Simulation summary

Formula; Space group; System; Functional; Remark; Result; observed
Li2BiNbO6 (lithium bismuth niobium oxide); #148; -; PBE; -; volume per atom 11.6 Å3/atom; -
RuCoGeSi; Pmn21; -; vdW-DF-cx; doubtful: it includes the strain energy of another functional's geometry; E_f -0.32 eV/atom; -
GaAlSb2; P3m1; -; PBEsol+D3(BJ); -; volume per atom 27.9 Å3/atom; -
intermetallic Fe3Pd; #166; -; LDA; -; volume per atom 12.0 Å3/atom; Fe3Pd (Pm-3m): volume 13.91 Å³/atom (diffraction)
Ho2Ni3Ge5 (holmium nickel germanide); #72; -; PBE; -; E_f -0.62 eV/atom; -
MoNbS4; Cmmm; -; r²SCAN; -; "theoretical density 4.520 g/cm3; average nearest-neighbor distance ⟨d_NN⟩ 2.402 Å; a 8.374 Å; unit-cell edge length b 8.429 Å; c-axis lattice parameter 3.301 Å; average Nb-site bond length (6 nearest neighbors) 2.444 Å"; -
ordered MgSe0.5S0.5; #115; -; HSE06; -; theoretical smallest valence-to-conduction band gap at the same k-point 3.850 eV; -
InGa2AlO6 (indium gallium aluminum oxide); #146; biaxially strained by -4.5% in the (0001) plane; HSE06@PBE; -; theoretical smallest valence-to-conduction band gap at the same k-point 4.816 eV; -
VN (vanadium nitride); #194; biaxially strained by -2% in the (0001) plane; PET-OMat-S (machine-learned potential); -; volume per atom 8.5 Å3/atom; unstrained VN (Fm-3m): volume 8.79 Å³/atom (diffraction)
ilmenite-type SnMnO3; -; -; revPBE; -; net spin moment 0.00 μB/atom; -
PtSeTe; P3m1; P3m1 order with 100% unlike pairs; PBE+D3(BJ); -; volume per atom 21.8 Å3/atom; -
Mg5ZnSe6; P4/mmm; -; HSEsol; -; theoretical VBM–CBM gap 1.38 eV; -